Computed values

With PET-OMat-S (machine-learned potential), we obtain for orthorhombic perovskite rubidium niobate (ε_biax = -4.5% in the (001) plane) a strain energy E_s of 49.65 meV atom⁻¹ and a ⟨σ_∥⟩ (tension positive) of -12.66 GPa. Calculations on GeSi2O6 (space group C222) (-0.8% biaxial strain in the (001) plane) with PBEsol yield a longest Ge–neighbour distance in the first coordination sphere of 1.729 Å and a strain perpendicular to the (001) plane of 0.985 %. Calculations on a sheet of Ge2PbC3 (+1.2% biaxial strain in its plane) with PBE (remark: doubtful) yield a work function φ of 3.9 eV. Calculations on bridgmanite (magnesium metasilicate) (space group Pnma) with PBEsol yield an average volume per atom of 8 Å³/atom. In experiments on it, the volume is 8.13 Å³/atom (diffraction). Calculations on a nanosheet of vanadium disulfide (VS2) with r2SCAN (remark: doubtful) yield a mean 2D Young's modulus of 81.45 N/m and a highest spin magnetic moment among all atomic sites of 1.188 μB. With PBEsol, we obtain for ordered Na2S0.5Se0.5 (space group P4/mmm) (ε_biax = +1% in the (001) plane) a lowest q = 0 optical phonon frequency ν_opt (minus sign if imaginary) of 113.5 1/cm. With r2SCAN+rVV10, we obtain for SnCuO2 (space group P4mm) a Fermi-surface average of v_F of 4.150 10⁵ m/s. Calculations on GaIn5Se4Te2 (space group P3m1) with PET-OMAD-S+D3(BJ) (machine-learned potential) yield a lowest q = 0 optical phonon frequency ν_opt (minus sign if imaginary) of 13.01 1/cm. Calculations on FeNi5Sn2 (space group Amm2) (15 GPa) with PBEsol yield a net magnetization of 0.3 μB/atom. Calculations on O6Sb2W (space group Aea2) with PET-OMat-S (machine-learned potential) (remark: doubtful: it relaxed to a cell whose proportions differ from the given one's by over 8%) yield an average volume per atom of 14 Å³/atom. Measurements on O6Sb2W (P-1) find a volume of 14.04 Å³/atom (295 K, diffraction). Calculations on O6Sc2TiY (space group R32) (5 GPa) with PBE yield a ΔV/V_0 of -4.082 %. With r2SCAN, we obtain for BiNPb3 (space group Pm-3m) a mass per unit volume of 10.63 g/cm^3, an average nearest-neighbor distance ⟨d_NN⟩ of 2.756 Å, a lattice parameter a of 5.091 Å and a mean distance d_avg of the 2 nearest atoms from the Pb site of 2.545 Å. With EAM (force field), we obtain for CoPd3Ni2 (space group Amm2) a Voigt–Reuss–Hill shear modulus of 47.04 GPa, a Hill-averaged Young's modulus of 128.6 GPa, a Poisson's ratio (Hill) of 0.367, a longitudinal wave speed c_L in a polycrystal of 4.649 km/s, a shear sound speed (polycrystalline) of 2.130 km/s and a Debye temperature from elastic constants of 302.2 K. With SevenNet-0 (machine-learned potential), we obtain for N5Sc4Y (space group Immm) an average volume per atom of 12 Å³/atom. With r2SCAN, we obtain for ordered In0.5Al0.5Bi (space group R-3m) an electronic DOS in a window of about ±0.2 eV centered on the Fermi energy of 0.588 states/eV per atom and a Fermi-surface average of v_F of 8.257 10⁵ m/s. With PET-OMat-S (machine-learned potential), we obtain for Ac4Ge2HgLi (space group R-3m) an average volume per atom of 31 Å³/atom. Calculations on InN2OTa (space group C2/m) with HSE06@PBE yield a computed minimum direct energy gap of 1.985 eV. With AM05, we obtain for AlCoCu (space group F-43m) an electronic DOS in a window of about ±0.2 eV centered on the Fermi energy of 0.842 states/eV per atom and a Fermi-surface average of v_F of 3.040 10⁵ m/s. Calculations on PbFCl-type bismuth oxybromide with PBE+D3(BJ) yield a reciprocal of the direction-averaged inverse hole effective mass of 1.019 m0. With PBE, we obtain for ordered Sc0.5Al0.5N (space group P4/mmm) (ε_biax = +2% in the (110) plane) a lattice parameter a of 3.075 Å, a lattice constant c of 4.439 Å, a mass per unit volume of 3.957 g/cm^3, an average nearest-neighbor distance ⟨d_NN⟩ of 2.139 Å, a shortest N–X distance (X in the first shell) of 2.139 Å and a longest N–neighbour distance in the first coordination sphere of 2.219 Å. Calculations on TlBi (space group R-3m) with LDA yield an average volume per atom of 29 Å³/atom. Calculations on rock-salt SrSe (space group Fm-3m) with PBE yield an average volume per atom of 31 Å³/atom. In experiments on SrSe (Fm-3m), the volume is 30.23 Å³/atom (diffraction). With PBE, we obtain for SnSSe (space group Cm) a computed electronic band gap of 0.5 eV. In experiments on SnSSe (alloy, P-3m1), the band gap is 1.59 eV (nanostructure, diffuse reflectance). With rev-vdW-DF2, we obtain for Te8WZr3 (space group Imm2) (cell parameters taken from WMo3Te8) an average nearest-neighbor distance ⟨d_NN⟩ of 2.818 Å and a mean distance d_avg of the 6 nearest atoms from the Zr site of 2.865 Å.